Computed values

With MGGAC, we obtain for a neutral selenium vacancy defect (next to 1 Al and 2 In) in AgAlIn4Se8 (P-42m, no. 111) (28-atom supercell) a computed width of the largest electronic gap close to E_F of 1.226 eV and a computed ε(lowest unoccupied) − ε(highest occupied) of 1.226 eV.
Experiment gives CdSnO3 (Pnma) a band gap of 3.0 eV (powder). With rMGGAC, we obtain for perovskite cadmium metastannate a computed width of the largest electronic gap close to E_F of 2.123 eV and a computed ε(lowest unoccupied) − ε(highest occupied) of 2.123 eV.
As measured, undoped SiO2 (phase not stated) has a band gap of 9.0 eV (300 K). With DSH, we obtain for an aluminum-for-silicon substitution (site 2 of 3) in silicon dioxide (C2/m, no. 12) (1 out of 12) a computed width of the largest electronic gap close to E_F of 6.372 eV, a computed ε(lowest unoccupied) − ε(highest occupied) of 4.200 eV, a net spin magnetic moment per cell of 1 Bohr magnetons and a largest on-site spin moment of 0.699 Bohr magnetons.
Calculations on Al6As3PSb2 (Pm, no. 6) with HSE06 yield a computed width of the largest electronic gap close to E_F of 1.442 eV and a computed ε(lowest unoccupied) − ε(highest occupied) of 1.442 eV.